Simulation summary

At the r2SCAN meta-GGA level, Ca1 Cu1 Sb1(11-20) surface in P63/mmc, No. 194 (8.8 Å thick) shows a surface energy per unit area of 0.93 J m⁻². At the HSE06 hybrid DFT level, an O atom occupying a F lattice site (site 1 of 3) in F6 K3 Zn1 in P-1, No. 2 (site fraction 1/18) shows a density of states N(E) averaged over approximately EF ± 0.4 eV of 0.386 states/eV per atom. At the r2SCAN meta-GGA level, tetragonal spinel GeCu2O4 shows a maximum local spin moment of 0.687 μ_B. Experimentally, it has an ordered moment of 0.89 μB (for Cu, roughly, at 2 K, by neutron diffraction, on a powder). According to r2SCAN+D3(BJ), ordered Hf0.8Zr0.2S0.2Te1.8 in Cm, No. 8 has a unit cell dimension a of 24.50 angstrom, a unit-cell parameter b of 3.936 angstrom, a c of 9.607 angstrom, a crystallographic density Dx of 7.276 g cm⁻³, a mean nearest-neighbour distance of 2.808 angstrom and a β angle of the conventional unit cell of 101.9 degrees. According to DFT (PBEsol), a neutral Ba vacancy in Ba2Zn3In2 in C2/m (28-atom cell) has a density of states N(E) averaged over approximately EF ± 0.4 eV of 0.698 states/eV per atom. According to DFT-LDA, Ca1 H4 Pt1 in Immm, No. 71 (remark: doubtful: it includes the strain energy of another functional's geometry) has a formation enthalpy of -0.61 eV per atom. According to r2SCAN meta-GGA, Sn substituting for Al (14-fold site) in LuMn4Al8 in C2/m (1 in 16) has a density of states N(E) averaged over approximately EF ± 0.4 eV of 0.555 states/eV per atom. At the PBEsol+DMFT level, Bi1 Br1 Mn1 S2 in C2/m, No. 12 (remark: not the ground state) shows a calculated energy band gap of 1.86 eV. At the vdW-DF2 level, Au5 Sn1 Y6 in Cmmm, No. 65 (remark: doubtful: it includes the strain energy of another functional's geometry) shows a formation enthalpy of -0.84 eV per atom. According to rev-vdW-DF2, Ge2 Y1 Zn2(110) surface in Cmcm, No. 63 (7.8 Å thick) has an electron work function of 4.25 eV. At the r2SCAN meta-GGA level, Hf4 Rh5 Sc1(101) surface in P4/mmm, No. 123 (12.6 Å thick) shows a mean nearest-neighbour distance of 2.686 angstrom, a vertical distance between the film's topmost and bottommost nuclei of 12.15 angstrom and a min. internuclear distance of 2.585 angstrom. According to r2SCAN meta-GGA, a Ga atom occupying an Au lattice site in Au2 Nb3 in I4/mmm, No. 139 (site fraction 1/10) has a density of states N(E) averaged over approximately EF ± 0.4 eV of 0.575 states/eV per atom. According to HSE06 hybrid DFT, Ag1 In1 La1 Sr1 in F-43m, No. 216 has a density of states N(E) averaged over approximately EF ± 0.2 eV of 0.624 states/eV per atom and an average vF of 4.735 10⁵ m/s. At the r2SCAN meta-GGA level, O6 Pb3 Sn1 in R-3, No. 148 shows a calculated energy band gap of 1.14 eV. According to r2SCAN meta-GGA, the (001) surface of La5Ir2 in C2/c (7.3 Å film) has a surface energy per unit area of 0.91 J m⁻². At the r2SCAN meta-GGA level, a Co atom occupying a Ga lattice site (site 1 of 2) in hexagonal gallium sesquisulfide (site fraction 1/12) shows a net spin magnetic moment per cell of 4 μ_B and a maximum local spin moment of 2.492 μ_B. At the PET-OMAD-S (machine-learned potential) level, Bi2 Rh2 Sr1 in P21/m, No. 11 (remark: without LO-TO splitting) shows a maximum zone-center phonon frequency (no LO-TO splitting) of 183 cm⁻¹. At the DD-RSH-CAM level, a neutral Nb antisite on the Mg site in Ga1 Mg1 Nb1 Os1 in F-43m, No. 216 (calculated in a cell of 32 atoms) (remark: doubtful) shows a net spin magnetic moment per cell of 0.499 μ_B and a maximum local spin moment of 0.222 μ_B. According to r2SCAN meta-GGA, a neutral Nb interstitial in Au2 Mn1 Nb1 in P4/mmm, No. 123 (32-atom simulation cell, with respect to the elemental phases) (remark: doubtful: it includes the strain energy of another functional's geometry) has a defect formation enthalpy ΔHf of 6.01 eV. According to r2SCAN meta-GGA, Ag2 Hg1 O1 Se3 Si1 in Cm, No. 8 has a direction-averaged hole mass mh (harmonic mean) of 0.582 m₀. According to r2SCAN meta-GGA, a Si atom occupying a Ga lattice site (next to 4 N) in As1 Ga3 N2 in P63mc, No. 186 (site fraction 1/24) has a unit cell dimension a of 3.443 angstrom, a c of 17.20 angstrom, a ⟨dNN⟩ (dopant site, 4-fold coordination) of 1.827 angstrom and a per-atom volume change ΔV/V0 of 0.139 %. According to DFT (PBEsol), As1 Nb4 Ni1 in P4/mcc, No. 124 has a frequency of the lowest Γ-point optical mode (negative values denote imaginary frequencies) of 113.7 cm⁻¹. At the r2SCAN meta-GGA level, the (001) surface of Fe2Co in Fmmm (11.9 Å film) shows an electron work function of 5.01 eV. According to r2SCAN+rVV10, a Pb atom occupying an In lattice site in AgInTe2 (silver indium telluride) in I-42d, No. 122 (site fraction 1/8) (remark: doubtful) has a net spin magnetic moment per cell of 0.500 μ_B and a maximum local spin moment of 0.063 μ_B. According to HSE06 hybrid DFT, Al2 Ga2 Ru1 Sc3 Zn1 in Amm2, No. 38 has a calculated energy band gap of 0.00 eV. At the HSE06 hybrid DFT level, Sn2 Sr1 Zn2(100) surface in P21/m, No. 11 (9.4 Å thick) shows an electron work function of 3.80 eV. At the r2SCAN meta-GGA level, Ca1 La2 Pt2 in P4/mbm, No. 127 shows an atomic volume of 26.5 Å^3/atom. At the r2SCAN meta-GGA level, Co2Pt3Ni2 in R3m (remark: doubtful: it includes the strain energy of another functional's geometry) shows a formation enthalpy of 0.00 eV per atom. According to r2SCAN meta-GGA, an In atom occupying a Ga lattice site (site 2 of 3) in Al1 Ga2 Sb3 in Pmm2, No. 25 (site fraction 1/8) has an energy of substitution of 0.09 eV. At the DFT (PBEsol) level, Ag2 Au1 In1 in P4/mmm, No. 123 shows a density of states N(E) averaged over approximately EF ± 0.4 eV of 0.312 states/eV per atom. At the HSE06 hybrid DFT level, a neutral Hg antisite on the I site in a sheet of Ga1 Hg1 I1 Te1 (calculated in a cell of 36 atoms) (remark: doubtful) shows an electron work function of 3.78 eV. According to PBEsol+DMFT, an Ag atom occupying a Mg lattice site in In1 Mg1 Rh2 in Fm-3m, No. 225 (dopant: Ag, 25%) has a largest long-lived d-shell local moment in the paramagnetic state of 0.072 μ_B and a largest instantaneous d-shell magnetic moment of 1.109 μ_B.